* ScZrPtZn (Pmmm, no. 47): DFT-r2SCAN bare Drude plasma energy 3.89 eV, smallest principal value of unscreened ħω_p 3.31 eV, energy of the lowest plasmon mode 13.79 eV, plasmonic quality factor −ε1/ε2 at 633 nm 0.26, αs (opaque sample) 44 %, visible light transmittance of a 10 nm film 32 %
* Li3Tl2RhO6 (C2/m, no. 12): DFT-r2SCAN average Bader charge of Li 0.91 e, average Bader charge of Tl 1.42 e, average Bader charge of Rh 1.38 e, average Bader charge of O -1.16 e
* CrV3O10 (P-4m2): r2SCAN+U+rVV10 calculated band-gap energy 0.00 eV
* Ba2Pd6GaB (R-3m, no. 166): DFT-r2SCAN mean atomic volume 19.5 Å3/atom
* LaYSeS (R3m, no. 160): DFT-r2SCAN principal EFG component Vzz at the Se site 0.68 ×10²¹ V/m², asymmetry parameter of the electric field gradient at Se 0.00, principal EFG component Vzz at the S site -0.22 ×10²¹ V/m², asymmetry parameter of the electric field gradient at S 0.00, S quadrupolar coupling constant CQ (absolute value) 0.362 MHz, S NQR frequency ν_NQR (highest line) 0.181 MHz
* K3Pu2ZrS6 (C2/m, no. 12): DFT-HSE06 calculated spin-resolved band gap (one channel) 3.39 eV
* Li2MnGeBr6 (R3, no. 146): r2SCAN+U+rVV10 Ge quadrupolar coupling constant CQ (absolute value) 1.24 MHz, Ge NQR frequency ν_NQR (highest line) 0.206 MHz
* Y3Ga4Ge2 (C2/m, no. 12): DFT-r2SCAN ωp 3.87 eV, r.m.s. Fermi speed 6.82 ×10⁵ m/s, electrical resistivity times electron MFP 23.0 ×10⁻¹⁶ Ω m², min. plasma freq. 3.68 eV, maximum Drude plasma frequency 4.06 eV, resistivity scaling figure of merit ρλ for the best axis 21.3 ×10⁻¹⁶ Ω m²
* GdScSi (I4/mmm, no. 139): DFT-r2SCAN G 52.4 GPa, Young's modulus of elasticity 128 GPa, Poisson's ratio ν 0.22, calculated density 5.49 g/cm3, hydrostatic bulk modulus 75.1 GPa, universal anisotropy index A^U 0.25
* C4H12Cl4Se2Te (P2_1/c, no. 14): r2SCAN+rVV10 mean atomic volume 14.0 Å3/atom; vs experiment: volume = 14.16 Å³/atom (100 K, diffraction)
* Ca2YIn2 (P4/mbm, no. 127): DFT-r2SCAN calculated band-gap energy 0.00 eV
* AcPuPO2 (Cmcm, no. 63): DFT-r2SCAN Ac 6d orbital occupancy per atom 1.2, centre of gravity of the occupied Ac 6d states with respect to the top of the valence band -3.50 eV, Ac 5f orbital occupancy per atom 0.4, centre of gravity of the occupied Ac 5f states with respect to the top of the valence band -3.25 eV, Pu 6d orbital occupancy per atom 2.0, centre of gravity of the occupied Pu 6d states with respect to the top of the valence band -3.70 eV
* MnCo2Sn3 (Cmmm, no. 65): DFT-r2SCAN bulk modulus 99 GPa
* RhPt2Bi4 (C2/m, no. 12): DFT-r2SCAN (remark: metallic, and in good metals electrons carry most of the heat) B/G ratio 2.56, longitudinal acoustic velocity 3.21 km/s, shear wave velocity 1.63 km/s, Debye velocity 1.83 km/s, Debye temperature 188 K, minimum lattice thermal conductivity 0.43 W/(m·K)
* Y2Co3P4 (P-4m2, no. 115): DFT-r2SCAN calculated band-gap energy 0.00 eV
* ordered Mg0.25Zn0.75F2 (Cm, no. 8): DFT-r2SCAN m*h,∥c 2.1 m_0, hole effective mass along b 4.3 m_0
* BaFe2I8 (C2/m, no. 12): r2SCAN+U+rVV10 mean atomic spin moment of iron including its induced spin density 5 Bohr magnetons
* PuPt2 (Fd-3m, no. 227): DFT-r2SCAN Pu 6d orbital occupancy per atom 2.3, band center ε_6d − EF of occupied Pu states -3.52 eV, Pu 5f orbital occupancy per atom 5.4, band center ε_5f − EF of occupied Pu states -1.16 eV, Pt 5d orbital occupancy per atom 8.9, band center ε_5d − EF of occupied Pt states -3.63 eV
* KAgNpS3 (Cmcm, no. 63): DFT-r2SCAN VBM offset between the two spin channels 0.42 eV, opposite-spin CBM relative to the overall CBM 0.84 eV
* Mn6Sn2CN (P4/mmm, no. 123): DFT-r2SCAN C 2p orbital occupancy per atom 3.7, band center ε_2p − EF of occupied C states -4.43 eV, N 2p orbital occupancy per atom 4.4, band center ε_2p − EF of occupied N states -5.81 eV
* HfPt2Cu (I4/mmm, no. 139): DFT-r2SCAN bulk modulus 216 GPa
* Cu2Br3F (C2/m, no. 12): r2SCAN+U+rVV10 mean atomic volume 22.7 Å3/atom
* Y2Pt3Al9 (C2/c, no. 15): DFT-r2SCAN ωp 1.55 eV, r.m.s. Fermi speed 2.56 ×10⁵ m/s, electrical resistivity times electron MFP 57.2 ×10⁻¹⁶ Ω m², min. plasma freq. 1.26 eV, maximum Drude plasma frequency 1.88 eV, resistivity scaling figure of merit ρλ for the best axis 40.5 ×10⁻¹⁶ Ω m²
* HfTiNbPd (P4mm, no. 99): DFT-r2SCAN real part of the dielectric function at 633 nm -9.0, Im(ε) at 633 nm 23